Task: estimate the r²SCAN result for Bi on the Cu site (Bi(Cu)) in orthorhombic CuGeO3 (1 out of 6) (remark: not the ground state).
Answer: computed largest eigenvalue gap in the neighborhood of the Fermi level 0.799 eV and computed energy of the lowest unoccupied state relative to the highest occupied state 0.000 eV
Measurements on undoped CuGeO3 (orthorhombic chain germanate, Pmma) find a band gap of 3.5 eV (optical absorption).